First-principles data

| compound | space group | case | theory | remark | result | experiment |
|---|---|---|---|---|---|---|
| CuZn18W17N36 (20-1) surface | No. 156 | - | r2SCAN meta-GGA | - | E_surf 2.0 J m-2 | - |
| Pt7In | Fm-3m | (110) surface | r2SCAN meta-GGA | - | vacuum work function 5.0 eV | - |
| AgCuGa2O4 | P-6m2 | - | r2SCAN, harmonic | - | min. optical phonon freq. at Γ (DFT-r2SCAN, neg. if imag.) 44 cm-1; ω_max(Γ) (r2SCAN, no LO-TO splitting) 741 cm-1; DFT (r2SCAN) frequency of the lowest-lying period-doubling lattice mode (imaginary taken as negative) 20 cm-1; most negative vibrational frequency with the r2SCAN meta-GGA (0 if all frequencies are real) 0 cm-1; maximum phonon wavenumber at the r2SCAN level 758 cm-1; r2SCAN phonon frequency averaged over all modes 338 cm-1 | - |
| tetragonal lanthanum vanadate | - | - | a search for hops corrected in HSE06 (with a learned potential, which alone relaxed some or all structures) | - | HSE06 migration barrier of interstitial Cu along the lowest-energy path 0.086 eV | - |
| Mg4TeSe2S | P-4m2 | Ag on Mg's site | the study of a defect (r2SCAN+rVV10, along one configuration coordinate) | - | full width at half height of the defect luminescence band at 300 K 0.29 eV; Huang-Rhys factor of the defect 7.6 | - |
| orthorhombic calcium chloride | No. 58 | - | an estimate of Ce³⁺'s light (r2SCAN+U ΔSCF and a learned potential's force constants) | - | estimated Stokes shift of the Ce³⁺ emission 0.15 eV; predicted full width at half maximum of each of the two Ce³⁺ emission sub-bands at 300 K 153 meV | - |
| SrZnSe2 | No. 115 | - | HSE06 hybrid DFT | - | calculated band-gap energy 2.1 eV | - |
| Fe7Ni3 | C2/m | (40-1) surface | r2SCAN meta-GGA | - | E_surf 2.4 J m-2 | - |
| Ag4Cd3Sn | Pmma | - | r2SCAN meta-GGA | with spin-orbit coupling | E_compound − E_competing phases 51 meV atom⁻¹ | - |
| AgSn2Se3 | C2/m | (10-1) surface | r2SCAN+rVV10 | - | vacuum work function 4.6 eV | - |
| wadeite-type K2TiSi3O9 | - | - | r2SCAN+rVV10 | - | ΔHf -3.0 eV/atom | formation enthalpy -4395.1 kJ/mol (wadeite, 298 K, drop-solution calorimetry) |
| Ag2CdGeS4 | Pmn21 | - | HSE06 hybrid DFT | - | calculated band-gap energy 1.8 eV | Ag2CdGeS4 (Pna21): band gap 2.32 eV (UV/vis/NIR diffuse reflectance) |
| alpha-lithium gallium oxide | No. 166 | - | HSE06 hybrid DFT | - | calculated Eg (direct) 6.15 eV; calculated energy gap including spin-orbit interaction 5.95 eV; ρ 5.13 g/cm^3; E_compound − E_competing phases 62 meV atom⁻¹ | LiGaO2 (Pna21): optical gap 5.6 eV (at an unstated temperature, on a sample made by ion exchange), band gap 5.6 eV (powder, optical band gap); LiGaO2 (phase not stated): density 4187 kg/m³, or 4.187 g/cm³ (single crystal, orthorhombic 2mm) |
| Rb2Se3 | No. 36 | - | r2SCAN+rVV10 | - | ΔHf -1.0 eV/atom | - |
| Ta4Nb2C5 | No. 12 | Pt in dilute solid solution | r2SCAN meta-GGA | - | solution enthalpy ΔH_sol of platinum 2.70 eV; Pt solution enthalpy at saturation 3.45 eV; change in supercell volume due to one Pt atom 4.1 Å3 | - |
| HfNb2Mo (112) surface | No. 71 | - | r2SCAN meta-GGA | - | E_surf 2.2 J m-2 | - |
| Lu4Hf3O12 (112) surface | No. 2 | - | band alignment in G0W0 (on r2SCAN's bands) | - | ionisation potential of the most stable crystal face from one-shot GW 8.05 eV; G0W0 electron affinity of the most stable surface 1.31 eV | - |
| Hf4GaN2 (023) surface | No. 63 | - | r2SCAN meta-GGA | - | vacuum work function 3.5 eV | - |
| CdGa10O16 | No. 160 | - | r2SCAN meta-GGA | - | shear modulus 70 GPa; E-modulus 186 GPa | - |
| TiP-type zirconium monoarsenide | - | - | r2SCAN+rVV10 | - | shear modulus 72 GPa; E-modulus 183 GPa | - |
| Sr8HfTi7O24 | No. 107 | - | r2SCAN+U | - | ΔHf -3.5 eV/atom | - |
| calcium zinc oxysulfide (CaZnOS) | No. 186 | Cu substitutional on Zn | the study of a defect (r2SCAN, against HSE06's band edges) | - | E_f(defect) at EF = (EV + EC)/2 for the most favorable chemical potentials 0.45 eV | - |
| K6ZnS4 | No. 186 | - | DD-RSH-CAM with spin-orbit coupling | - | calculated smallest vertical gap relative to the band gap Eg, both from DD-RSH-CAM 0.00 eV | - |
| Ba2LaCu2CoO7 | No. 47 | - | r2SCAN meta-GGA | - | bulk modulus B0 114 GPa | - |
| Ga2Hf5N3 | No. 166 | compare: mixture | BEEF-vdW against the same mixture relaxed again | - | BEEF-vdW decomposition energy ΔEd (compound minus competing-phase mixture) 14 meV atom⁻¹ | - |
| triclinic tungstic oxide | - | vanadium substitutional on W | r2SCAN, against HSE06's band edges | - | defect donor level below the conduction band edge 1.78 eV; acceptor level above the VBM 1.19 eV; depth of the deepest CTL from the closest band edge 1.19 eV | - |
| Ce3GaC | No. 221 | - | r2SCAN meta-GGA | - | shear modulus 44 GPa; E-modulus 107 GPa | - |
| Ca4MgAu | No. 216 | neutral Mg vacancy defect, in the magnesium-rich limit | r2SCAN meta-GGA | - | defect formation energy 1.0 eV | - |
| La2(CN2)3 | No. 12 | - | r2SCAN meta-GGA | - | magnetic moment 0.0 μB per atom | - |
| 1T''-vanadium ditelluride | - | - | r2SCAN+rVV10 | - | ρ 6.50 g/cm^3; E_compound − E_competing phases 95 meV atom⁻¹; crystal binding energy relative to isolated atoms 3.74 eV/atom; D(EF) 0.52 per eV per atom | - |
| Bi2HgSe4 | No. 12 | - | r2SCAN+rVV10 | - | magnetic moment 0.0 μB per atom | - |
| Sr4Al6WO16 | I-43m | neutral O vacancy, O-rich | r2SCAN meta-GGA | - | defect formation energy 4.7 eV | - |